First-principles data

We ran PBE0 on antimonselite (Sb2Se3) (remark: without LO-TO splitting) and found that its top optical phonon is 246 cm⁻¹. Measurements on Sb2Se3 (Pnma) find a highest zone-centre phonon of 213.3 cm⁻¹ (orthorhombic Pbnm, single crystal, Raman spectroscopy).
We ran vdW-DF-cx, under hydrostatic pressure on xenotime TbPO4 and found that its bulk modulus is 147 GPa.
We ran HSEsol on rock-salt RbI (space group Fm-3m) and found that its electronic permittivity is 2.70. As measured, RbI (Fm-3m) has an electronic permittivity of 2.63 (NaCl type).
We ran r²SCAN+D3 on BaTm2ZnO5 (space group Pnma) and found that its static permittivity is 18. When it is measured, the static permittivity is 16.1 (at 9.9 GHz).